Computed values

Formula; Space group; System; Method; Remark; Result; expt.
NiIn2; P-3m1; -; PBEsol; -; atomic volume 18.8 Å3/atom; -
Cr3MnS4; P2/m; -; PET-OMat-S (machine-learned potential); not the ground state; B0 90 GPa; -
CdHgSSe; P3m1; +1% biaxial strain in the (0001) plane; MACE-MPA-0 (machine-learned potential); without LO-TO splitting; maximum zone-center phonon frequency (no LO-TO splitting) 219 cm-1; -
alpha-MgCl2; R-3m; -; optB88-vdW; -; atomic volume 22.5 Å3/atom; volume 21.88 Å³/atom (diffraction)
rock-salt InAs; Fm-3m; -; PBE; -; B0 62 GPa; bulk modulus 40.6 GPa (rock-salt, high-pressure phase, extrapolated to zero pressure, EDXD)
NiMoP2; P63/mmc; -; LDA; -; near-Fermi-level density of states (DOS, window half-width ≈ 0.2 eV) 0.287 states/eV per atom; -
PtCoPd; Imm2; -; EAM (force field); -; "isotropic shear modulus μ (Hill approximation) 70.85 GPa; E_VRH 194.4 GPa; ν (Hill average) 0.372; vL (polycrystal) 4.859 km/s; transverse sound velocity vt of the polycrystalline aggregate 2.193 km/s; θD from elastic constants 308.9 K"; -
Ir2PtPdSi4; Pm; biaxially strained by -2.4% in the (001) plane; PBEsol; -; "a-axis lattice constant 5.292 Å; length of lattice vector b 3.439 Å; c-axis length 6.161 Å; mass per unit volume 11.82 g/cm³; nearest-neighbor distance averaged over all atoms 2.390 Å; shortest bond length from Pt to its first coordination sphere 2.387 Å"; -
CaMgTi2O6; I-42m; -; MACE-MPA-0 (machine-learned potential); -; lowest q = 0 optical phonon frequency ν_opt (minus sign if imaginary) -204.3 cm-1; -
zincblende GaSb; F-43m; uniaxial strain ε = +1.5% along [111]; rev-vdW-DF2; -; lowest q = 0 optical phonon frequency ν_opt (minus sign if imaginary) 199.7 cm-1; -
RbBi2; Fd-3m; -; r²SCAN+D4; -; atomic volume 36.9 Å3/atom; -
Bi4AsO4I; C2/m; -; PBEsol; -; B0 63 GPa; -